First-principles data

Calculations on AlN (-0.75% [11-20] uniaxial strain) with rev-vdW-DF2 yield a calculated smallest direct gap of 4.420 eV. When unstrained AlN (2H, P63mc) is measured, the band gap is 6.05 eV (direct). With GW (G0W0 from PBEsol), we obtain for AlBN$_2$ (P3m1, no. 156) ((0001)-plane biaxial strain: -4.5%) a calculated smallest direct gap of 5.847 eV. With r2SCAN meta-GGA, we obtain for LiNbS$_3$ (R3c, no. 161) ((0001)-plane biaxial strain: -1.5%) a calculated smallest direct gap of 1.239 eV. Calculations on TiO2 (Pbcn) (on the lattice of SnO2) with r2SCAN meta-GGA yield a calculated smallest direct gap of 2.538 eV. In the lab, unstrained TiO2 (anatase, I41/amd) shows a smallest direct gap of 3.5 eV. Calculations on ferroelectric orthorhombic HfO$_2$ (+1% [100] uniaxial strain) with GLLB-SC yield a calculated smallest direct gap of 7.701 eV. As measured, unstrained HfO2 (monoclinic, P21/c) has a smallest direct gap of 5.61 eV (powder, 300 K, diffuse reflectance). Calculations on MgZn$_5$Te$_6$ (Cm, no. 8) with HSE06@PBE yield a calculated smallest direct gap of 1.956 eV. Calculations on Ba$_2$ZrPbO$_6$ (Fm-3m, no. 225) ((111)-plane biaxial strain: -2%) with HSE06@PBE yield a calculated smallest direct gap of 4.365 eV. Calculations on pre-perovskite PbTiO$_3$ (I4/m, no. 87) ((001)-plane biaxial strain: +2.4%) with PW91 yield a calculated smallest direct gap of 2.342 eV. With PBE0@PBE, we obtain for SrSe (Fm-3m) (on the lattice of SrS) a calculated smallest direct gap of 4.259 eV. Measurements on unstrained SrSe (NaCl structure, Fm-3m) find a smallest direct gap of 4.47 eV (2 K, at X). With DFT (PBEsol), we obtain for PbSiO4 (Pmn21) a calculated smallest direct gap of 0.346 eV. Calculations on Mg$_3$ZnO$_4$ (P-43m, no. 215) ((001)-plane biaxial strain: -0.5%) with LAK yield a calculated smallest direct gap of 3.412 eV. With HSE06 hybrid DFT, we obtain for Na6SbAsO8 (P23) a calculated smallest direct gap of 4.444 eV. With DFT (PBEsol), we obtain for GaAl$_3$PAs$_3$ (R3m, no. 160) ((0001)-plane biaxial strain: -2%) a calculated smallest direct gap of 1.499 eV. With PBE0@PBE, we obtain for In$_8$P$_7$As (R3, no. 146) (-1.2% [0001] uniaxial strain) (remark: doubtful: the step to a band edge, which was taken from another method's bands, may not hold here) a calculated smallest direct gap of 0.432 eV. Calculations on HfTi$_3$O$_8$ (C2/m, no. 12) with HSE06 hybrid DFT yield a calculated smallest direct gap of 3.411 eV. Calculations on CaGa4O7 (C2/c) (-3% uniaxial strain along [001], other dimensions held) with HSE06@PBE yield a calculated smallest direct gap of 4.207 eV.